Simulation summary

Zr2TiPd3Zn6 [Imm2, No. 44]
functional: WC
computed E_g: 0.00 eV

SrSc2HfO6 [R-3, No. 148]
functional: r2SCAN meta-GGA
remark: doubtful
hole effective mass (harmonic mean over directions): 1.155 m_0

AgZn3InS5 [P1, No. 1], at 3 GPa
functional: r2SCAN meta-GGA
static dielectric constant: 8.5

Cr2GaC [R3m]
functional: MACE-MPA-0 (machine-learned potential)
heat of formation: -0.17 eV atom⁻¹

MgZn3S4 [P-43m], -1.5% biaxial strain in the (001) plane
functional: r2SCAN meta-GGA
cell volume per atom: 20.0 A^3/atom

Nb2Al [I4/mmm, No. 139]
functional: r2SCAN meta-GGA
cell volume per atom: 17.4 A^3/atom

AlInWO6 [P312, No. 149], +1% (10-10) biaxial strain
functional: HSE06 hybrid DFT
computed E_g: 3.65 eV

ordered MgSe0.5Te0.5 [I-42d, No. 122], +0.75% (100) biaxial strain
functional: PET-OMat-S (machine-learned potential)
isotropic average of the lattice thermal conductivity tensor at room temperature: 8.857 W/m·K
phonon thermal conductivity perpendicular to the c-axis at room temperature: 8.999 W/m·K
κ_ph ∥ c at room temperature: 8.574 W/m·K
κ_l,avg (300 K, no isotope scattering): 9.168 W/m·K

zinc-blende InP [F-43m]
functional: HSEsol
computed E_g: 1.26 eV
experimental value: band gap 1.42 eV

Ti3Ge [Cmcm, No. 63]
functional: GGA-PBEsol
near-Fermi-level density of states (DOS, window half-width ≈ 0.2 eV): 0.928 states/eV per atom
VRH shear modulus G: 61.30 GPa
Hill-averaged Young's modulus: 159.5 GPa
ν (Hill average): 0.301
polycrystalline longitudinal sound velocity: 6.106 km s⁻¹
polycrystalline shear wave velocity: 3.257 km s⁻¹

RuPdGaAl [F-43m, No. 216]
functional: r²SCAN+D3(BJ)-ATM
heat of formation: -0.66 eV atom⁻¹

Cs2RbAuC4N4 [Cc, No. 9]
functional: HISS+SOC
remark: doubtful
hole effective mass (harmonic mean over directions): 7.652 m_0

BeZnSTe [R3m], +1.6% uniaxial strain along [0001]
functional: GLLB-SC
computed E_g: 1.63 eV

NaLiCdO2 [P3m1], -3% biaxial strain in the (11-20) plane
functional: r2SCAN meta-GGA
computed E_g^dir: 1.525 eV

Hf3Ir6Zn2Ga [Immm, No. 71]
functional: OFR2
remark: doubtful: it includes the strain energy of another functional's geometry
heat of formation: -0.78 eV atom⁻¹

ScZn5 [F-43m]
functional: HISS
remark: without LO-TO splitting
ω_max(Γ): 283 cm-1

Au2N2C2SO [Pm, No. 6], +1% (001) biaxial strain
functional: HSE06+D3
wavenumber of the lowest-lying optical phonon at the Brillouin zone centre (negative if imaginary): 38.95 cm-1

PtTe [R-3m, No. 166], (0001) in-plane biaxial strain of +1.6%, no out-of-plane cell relaxation
functional: HSE06+D3(BJ)
wavenumber of the lowest-lying optical phonon at the Brillouin zone centre (negative if imaginary): 93.02 cm-1

GaTaO4 [F-43m, No. 216]
functional: OFR2
computed E_g: 4.82 eV
experimental value: GaTaO4 (P2/c): band gap 4.61 eV (powder, diffuse reflectance)

2H-CuAlO2
functional: r2SCAN meta-GGA
cell volume per atom: 9.9 A^3/atom
experimental value: volume 9.99 Å³/atom (diffraction)

Mg3AgGa2Al3 [P-62m, No. 189]
functional: HSE06 hybrid DFT
cell volume per atom: 18.6 A^3/atom

Al4PAs2Sb [P-42m]
functional: PET-OMat-S (machine-learned potential)
heat of formation: -0.40 eV atom⁻¹

TiNbSi [I4mm, No. 107]
functional: r²SCAN+SOC
near-Fermi-level density of states (DOS, window half-width ≈ 0.2 eV): 0.822 states/eV per atom
average Fermi velocity: 2.835 10⁵ m/s

3R-WS2 [R3m, No. 160], at 6 GPa
functional: HSE06+D3(BJ)
computed E_g^dir: 2.537 eV
experimental value: WS2 (3R, R3m) at ambient pressure: smallest direct gap 2.06 eV (77 K, A exciton transition energy, exciton binding not added)

YLuSbTe [C2/m]
functional: HSE06 hybrid DFT
heat of formation: -1.41 eV atom⁻¹

ReIr5 [Cmmm]
functional: HSEsol
cell volume per atom: 13.8 A^3/atom

W3Ta [Pm-3n, No. 223]
functional: r2SCAN meta-GGA
ν (Hill average): 0.333
polycrystalline longitudinal sound velocity: 4.815 km s⁻¹
polycrystalline shear wave velocity: 2.410 km s⁻¹
elastic Debye temperature θ_D: 314.7 K

Pt10PbGe [P-1, No. 2]
functional: GAM
near-Fermi-level density of states (DOS, window half-width ≈ 0.4 eV): 0.786 states/eV per atom

Pb4SSe2Te [R3m]
functional: GGA-PBEsol
remark: doubtful: the gap is so narrow that the bands may be inverted
electron band mass: 0.11 m_0

SrNiAuCd [R3m, No. 160]
functional: GGA-PBEsol
cell volume per atom: 22.8 A^3/atom

FeTaF6 [Fm-3m, No. 225]
functional: r2SCAN meta-GGA
near-Fermi-level density of states (DOS, window half-width ≈ 0.2 eV): 0.615 states/eV per atom
spin polarization around the Fermi energy: -100 %
maximum spin magnetic moment on a single atom: 3.471 Bohr magnetons

MnCu [P4/mmm, No. 123]
functional: r²SCAN+rVV10
near-Fermi-level density of states (DOS, window half-width ≈ 0.4 eV): 0.408 states/eV per atom
maximum spin magnetic moment on a single atom: 3.852 Bohr magnetons